DFT results

HSE06 gives Ti2SSeTe2 (space group Pm) a theoretical band gap of 0.0 eV. PET-OMAD-S (machine-learned potential) gives rhombohedral Al4C3 (biaxial ε∥ = -1%, (10-10) plane) a volume of 11 Å³/atom. Experimentally, unstrained Al4C3 (R-3m) has a volume of 11.42 Å³/atom (diffraction).